Computed values

With DFT-r2SCAN, we obtain for AgGaHg2S4 [I-42m, No. 121] a volume per atom of 23.7 Å^3/atom.

Calculations on Bi3InS6 [R3m] with strained cells' levels (r2SCAN, without spin-orbit coupling) yield a deformation potential E_def of the valence band of 4.0 eV.

With HSE06+D3, we obtain for AlCdSbSe [R3m, No. 160] a calculated min. direct gap of 1.36 eV, a volumetric mass density of 5.09 g cm⁻³ and a formation energy with respect to competing phases of -4 meV atom⁻¹.

Calculations on hexagonal C40 titanium disilicide(21-31) with DFT-r2SCAN yield a surface energy γ of 1.86 J m⁻².

With r2SCAN+U+rVV10, we obtain for molybdenum tribromide (MoBr3) [P6_3/mcm, No. 193] a volume per atom of 29.9 Å^3/atom. When MoBr3 (Pmmn) is measured, the volume is 28.70 Å³/atom (298 K, diffraction).

Calculations on As2Gd2Ni [P6_3/mmc, No. 194] with DFT-r2SCAN yield a volumetric mass density of 8.20 g cm⁻³, a formation energy with respect to competing phases of 28 meV atom⁻¹, a cohesive energy of the solid of 5.05 eV/atom and a Fermi-level density of states of 0.21 per eV per atom.

Calculations on AsP3Sn2Zn2 [C2, No. 5] with perturbation theory (r2SCAN) yield a high-frequency dielectric constant used as input to AMSET of 11.2.

With QSGW, we obtain for AgZn2GaSe4 [I-42m] a lowest direct quasiparticle bandgap at the QSGW level of 2.56 eV.

With HSE06+D3, we obtain for phosphorus tetroxide (P4O8) [C2/c, No. 15] a formation energy of -1.87 eV/atom.

With DFT-r2SCAN, we obtain for tin disulfide (SnS2) [P4_2/mnm, No. 136] a volumetric mass density of 4.31 g cm⁻³, a formation energy with respect to competing phases of 179 meV atom⁻¹, a cohesive energy of the solid of 3.37 eV/atom and a Fermi-level density of states of 0.05 per eV per atom. When SnS2 (P-3m1) is measured, the cohesive energy is 3.49 eV per atom (heats of formation). When SnS2 (α) is measured, the density is 4.5 g/cm³.

Calculations on B4 zinc oxide with DD-r2SCANH with spin-orbit coupling yield a calculated band-gap energy of 3.32 eV. Measurements on it find a band gap of 3.44 eV.

With DFT-r2SCAN, we obtain for Hf3RhO [Cmcm] (remark: without scattering by electrons; metallic, and in good metals electrons carry most of the heat; the lattice part leaves out scattering by electrons, so may be too high) an a-axis lattice thermal conductivity at room temperature (r2SCAN, phonon BTE) of 4.45 W/(m·K), a BTE-calculated b-direction phonon thermal conductivity κph at room temperature in r2SCAN of 2.68 W/(m·K), a κL,c(300 K) from DFT (r2SCAN) + phonon BTE of 3.60 W/(m·K), a κL (avg., isotopically pure, 300 K, r2SCAN-BTE) of 3.59 W/(m·K) and a largest principal value of the r2SCAN BTE lattice thermal conductivity tensor at room temperature of 4.45 W/(m·K).

Calculations on TbCrGeO5 [Pbam] with r2SCAN+U yield a formation energy of -2.79 eV/atom.

Calculations on Dy2O4Sr(211) [Fd-3m, No. 227] with DFT-r2SCAN (remark: may be polar) yield a surface energy γ of 1.41 J m⁻².

With r2SCAN, from the optical spectrum, we obtain for BaCu9Ge4 [I4/mcm] a free-carrier plasma energy of 3.27 eV.

With DFT-HSE06, we obtain for AsCdGePSn [Pm, No. 6] a calculated band-gap energy of 0.00 eV.

With DFT-r2SCAN, we obtain for AlIrSc [Pnma, No. 62] (spin-unpolarized) a shear modulus μ of 43.3 GPa and a Young's modulus (Y) of 118 GPa.

With optB86b-vdW, we obtain for La5Se7 [C2/m, No. 12] a volumetric mass density of 5.80 g cm⁻³, a formation energy with respect to competing phases of 51 meV atom⁻¹ and a Fermi-level density of states of 0.17 per eV per atom.

Calculations on Co4Fe3Ge2 [P-3m1, No. 164] with DFT-r2SCAN yield a formation energy of -0.16 eV/atom.

Calculations on Al7InN8 [Cm, No. 8] with r2SCANh yield a calculated band-gap energy of 4.55 eV.

With r2SCAN+rVV10, we obtain for AlIn2P3 [I-4m2, No. 119] a magnetic moment of 0.00 Bohr magnetons per atom.

With anisotropic Eliashberg theory in r2SCAN, we obtain for Ba3Nb4O12 [Im-3m, No. 229] a superconducting transition temperature from anisotropic Eliashberg theory in r2SCAN, including any correction for spin-orbit coupling of 0.0 K.

Calculations on CaZnSiO4·H2O [Cc] with r2SCAN+rVV10 yield a bulk modulus of 100 GPa.

With Meep, on r2SCAN+U with the gap of HSE06, we obtain for MgFeCrO4 [P4122] a 365 nm extinction ratio as a wire-grid polarizer of 1.3 dB and a wire-grid transmission for the passed polarisation at 365 nm of 94 %.